Simulation summary

Within HSE06+D3(BJ), Ga₂InTe₃ (Cm) is found to have a calculated band gap of 1.46 eV. Within DFT-PBEsol, Mg₅Se₄Te (I4̄m2) is found to have a calculated band gap of 1.81 eV. Zn₄NaP₃ (C2/m) was studied in hybrid DFT (HSE06), where its calculated band gap equals 1.07 eV. Within hybrid DFT (HSE06), a (010)-oriented Ag₂Te₃ surface (Immm) (t_film = 4.3 Å) is found to have a calculated band gap of 0.00 eV. RuIr5 (Cmmm) was studied in DFT (r2SCAN), where its calculated band gap equals 0.00 eV. a (100)-oriented Zn₄HgS₃Se₂ surface (Imm2) (t_film = 7.9 Å) was studied in HISS, where its calculated band gap equals 2.88 eV. Within DFT (r2SCAN), a (100)-oriented SnInSr₂ surface (P2₁/m) (t_film = 6.2 Å) is found to have a calculated band gap of 0.00 eV. a (001)-oriented MoTi₃C₃ surface (Cmcm) (t_film = 8.6 Å) was studied in DFT (LDA), where its calculated band gap equals 0.00 eV. Ti₂ZnMgO₆ (R3) was studied in hybrid DFT (HSE06), where its calculated band gap equals 5.01 eV. a (001)-oriented GaSb surface (P4₂/mnm) (t_film = 6.5 Å) was studied in hybrid DFT (HSE06), where its calculated band gap equals 0.38 eV. Experimentally, bulk GaSb (zinc blende, F-43m) has a band gap of 0.81 eV (0 K, low-temperature photoluminescence). An atomically thin sheet of Ni₃MgF₈ (R3̄m) (1 ML) was studied in r2SCAN+rVV10, where its calculated band gap equals 3.23 eV. Sn₃PtBa (Fmm2) was studied in DFT-PBEsol, where its calculated band gap equals 0.00 eV. Pu₄Sb₃P (Pm3̄m) was studied in MGGAC, where its calculated band gap equals 0.00 eV. Within hybrid DFT (HSE06), a (110)-oriented Ti₃NSe surface (Cmcm) (t_film = 6.1 Å) is found to have a calculated band gap of 0.00 eV. A sheet of MnCoSe2 (P-4m2) (2 layers) was studied in MVS, where its calculated band gap equals 0.00 eV. V2CuGa (P21/m) was studied in HISS, where its calculated band gap equals 0.00 eV. a (101̄0)-oriented Ir₃Mg₂Sb surface (P3̄m1) (t_film = 11.5 Å) was studied in r2SCAN+SOC, where its calculated band gap equals 0.00 eV. Within BEEF-vdW, a (112̄0)-oriented AgPtRu₂ surface (R3m) (t_film = 6.8 Å) is found to have a calculated band gap of 0.00 eV. An atomically thin sheet of MnTe₂S₆ (C2/m) (2 monolayers) was studied in HSEsol, where its calculated band gap equals 0.17 eV. lapieite (NiCuSbS₃) was studied in HISS, where its calculated band gap equals 2.17 eV. Within MS1, a (110)-oriented MgCN₂ surface (I4̄2d) (t_film = 15.8 Å) (remark: doubtful: the cells may differ in a second way, such as a distortion that only some of them made, so their differences needn't come from the stated change) is found to have a calculated band gap of 4.55 eV. In₂Ni₄Sr (I4/mcm) was studied in vdW-DF-cx, where its calculated band gap equals 0.00 eV. Cu₂SiO₃ (Cmc2₁) was studied in hybrid DFT (HSE06), where its calculated band gap equals 2.92 eV. Within hybrid DFT (HSE06), the (001) surface of WRh2 (I41/amd) (22.9 Å film) is found to have a calculated band gap of 0.00 eV. Within HISS, a (010)-oriented TiBa₂S₃Se surface (Immm) (t_film = 12.2 Å) is found to have a calculated band gap of 1.08 eV. Within r2SCAN+SOC, a (001)-oriented NbYSi surface (P4/nmm) (t_film = 15.4 Å) is found to have a calculated band gap of 0.00 eV. Li₂SiS₃ (Cmc2₁) was studied in DFT-PBEsol, where its calculated band gap equals 2.95 eV. a (110)-oriented MoW₂Ta surface (F4̄3m) (t_film = 9.0 Å) was studied in HISS+SOC, where its calculated band gap equals 0.00 eV. Within DFT (r2SCAN), a (001)-oriented Au₂Mg₄Ca surface (P4₂/mnm) (t_film = 8.9 Å) is found to have a calculated band gap of 0.00 eV. Within MS-B86bl, a (110)-oriented RhAgRb₂Cl₆ surface (Fm3̄m) (t_film = 14.0 Å) is found to have a calculated band gap of 0.79 eV. Within DFT-PBEsol, a (001)-oriented chi-Fe₅C₂ surface (t_film = 12.2 Å) is found to have a calculated band gap of 0.00 eV. Within optPBE-vdW, a (112̄0)-oriented Y₂TeSe surface (P6₃/mmc) (t_film = 10.2 Å) is found to have a calculated band gap of 0.00 eV.